First-principles data

Crystal; Space group; System; lab value; Functional; Remark; Result
SnCdAu₁₀; C2; -1.5% biaxial strain in the (001) plane; -; DFT (PBEsol); -; atomic volume 18 Å³ per atom
Al₃NiPt; P3m1; at 4 GPa; -; DFT-LDA; -; atomic volume 14 Å³ per atom
C15 HfZn2; Fd-3m; -; volume = 16.34 Å³/atom (diffraction); MACE-MPA-0 (machine-learned potential); -; atomic volume 16 Å³ per atom
Sn₃Pb₄Te₇; C2/m; -; -; MACE-MPA-0 (machine-learned potential); without LO-TO splitting; highest optical phonon frequency at Γ 125 cm⁻¹
ZnPdMn₂; P4/mmm; -1.2% biaxial strain in the (001) plane; -; AM05; not the ground state; magnetic moment per atom 1.9 Bohr magnetons per atom
Hf3V2N5; Immm; -; -; DFT (r2SCAN); -; "average DOS within approximately ±0.2 eV of the Fermi level 0.342 states/eV per atom; spin polarization near EF 43.74 %; largest single-site spin moment (m_max) 2.057 Bohr magnetons"
SnHfSr₂O₆; I4/m; +1% uniaxial strain along [110]; -; DFT-LDA; -; "energy relative to the unstrained structure 1.031 meV/atom; uniaxial stress (+ tensile, − compressive) 2.542 GPa"
InGa₅N₆; P3m1; -1% biaxial strain in the (0001) plane; -; r2SCAN+rVV10; -; "hole effective mass (harmonic mean over directions) 0.603 m_e; energy relative to the unstrained structure 3.038 meV/atom; mean biaxial stress (tension positive) -4.141 GPa"
InGa₂YN₄; I4̄m2; -; -; DFT (PBEsol); -; calculated lowest direct band-gap energy E_dir 0.279 eV
CSiO₄; F4̄3m; -; -; PBE+rVV10L; doubtful; hole effective mass (harmonic mean over directions) 1.454 m_e
Li2TaNbO6; C2; +1% uniaxial strain along [010]; -; PBE0@PBE; -; calculated bandgap 6.5 eV
ScK₃Cl₆; Fm3̄m; -; -; DFT (r2SCAN); -; calculated lowest direct band-gap energy E_dir 4.587 eV
Co5Pd; R32; -3% uniaxial strain along [1-100]; -; SCAN; -; calculated bandgap 0.0 eV
W₂SiGeO₈; Pm; -; -; DFT (PBE); -; "ρ 8.157 g/cm^3; average nearest-neighbor distance 1.873 Å; lattice parameter a 4.685 Å; length of lattice vector b 2.749 Å; cell parameter along the c axis 9.426 Å; interaxial angle β in the conventional cell 90.32 °"
VTaSe4; Cmmm; -0.75% uniaxial strain along [001]; -; DFT (PBE); -; magnetic moment per atom 0.3 Bohr magnetons per atom
TiNbSiGe; Pmmm; at 5 GPa; -; DFT (PBE); -; "d_max from Ti to its first coordination shell 2.952 Å; relative volume variation -3.416 %"